DFT results

* Mo2CuAl [I4/mmm]: AM05 average DOS within approximately ±0.2 eV of the Fermi level 0.552 states/eV per atom, average v_F 5.232 10⁵ m/s
* Zr2SnS2Se4 [P3m1]: LDA mean atomic volume 23.1 Å^3/atom
* Ga2AlAs3 [I-4m2]: PBEsol mean atomic volume 22.8 Å^3/atom
* Cs2KRhF6 [Fm-3m]: BLYP (remark: doubtful: it includes the strain energy of another functional's geometry) heat of formation -2.49 eV per atom
* Sn3Pb2Si3 [P3m1]: PBEsol bulk modulus B 48 GPa
* ZnTa2O6 [Imm2]: PBEsol orientationally averaged effective hole mass (harmonic average) 1.553 m0, Hill-averaged shear modulus G_H 80.35 GPa, VRH Young's modulus 210.6 GPa, isotropic Poisson ratio (VRH) 0.310, polycrystalline longitudinal sound velocity 6.031 km s⁻¹
* γ'-MoC [P63/mmc], at 4 GPa: HISS (remark: without LO-TO splitting) highest optical phonon frequency at Γ 759 1/cm
* Mg3Y [Pm-3m]: HSE12 (remark: without LO-TO splitting) highest optical phonon frequency at Γ 227 1/cm
* CsRbPb2Br6 [Pmn21]: r2SCAN orientationally averaged effective hole mass (harmonic average) 1.514 m0, highest Γ-point phonon frequency of the simulation cell 149.7 1/cm, CsPbBr3–RbPbBr3 mixing energy (Pnma endmembers as reference) 0.234 meV per atom
* BaClBr [P4/nmm]: SCAN calculated minimum direct energy gap 5.179 eV
* La8Se11S [Pm]: MACE-MPA-0+D3(BJ) (machine-learned potential) bulk modulus B 66 GPa
* hexagonal InGaO3: r2SCAN mean atomic volume 11.5 Å^3/atom [measured: volume 11.42 Å³/atom (diffraction)]
* Cs2NaCaF6 [Fm-3m], at 6 GPa: PET-MAD-S 1.6 (machine-learned potential) mean atomic volume 16.1 Å^3/atom
* InAl3P2SbAs [Cm]: mBJ orientationally averaged effective hole mass (harmonic average) 0.309 m0
* GaTe [Fmm2], on the lattice of AlTe: r2SCAN+D3(BJ) average nearest-neighbor distance 2.550 Å, ⟨d_NN⟩ (Ga site, 4-fold coordination) 2.610 Å
* BaLaCu4 [P6/mmm]: HSE06 mean atomic volume 23.4 Å^3/atom
* MgHg3TeSe3 [Cm]: PBEsol Hill-averaged shear modulus G_H 13.71 GPa, VRH Young's modulus 37.43 GPa, isotropic Poisson ratio (VRH) 0.365, polycrystalline longitudinal sound velocity 3.048 km s⁻¹, transverse elastic wave velocity in the polycrystal 1.403 km s⁻¹, Θ_D (elastic) 152.3 K
* Ti3Ir2Pt [P4/mmm], biaxially strained by +2.4% in the (001) plane, cell otherwise fixed: PBEsol average DOS within approximately ±0.2 eV of the Fermi level 1.092 states/eV per atom, E_strain 26.66 meV per atom, half-trace of the in-plane stress tensor (compression negative) 11.07 GPa
* Sr2Mg2HfScPd4 [C222]: PBEsol calculated band gap 0.00 eV
* Y2PdZnO6 [R-3]: HSE06 heat of formation -2.22 eV per atom
* LaSc3N4 [P-43m]: r2SCAN-L calculated band gap 2.23 eV
* Zn5Se4Te [C2/m]: r2SCAN ρ_calc 6.367 g/cm^3, average nearest-neighbor distance 2.563 Å, lattice constant a 12.86 Å, b 3.798 Å, cell parameter along the c axis 9.459 Å, interaxial angle β in the conventional cell 119.6 degrees
* K3Na3H4F2 [Cm]: PBEsol calculated band gap 3.12 eV
* H2Ba2SOI2 [Cm], same cell size and shape as H2Pb2SOI2: r2SCAN calculated band gap 3.01 eV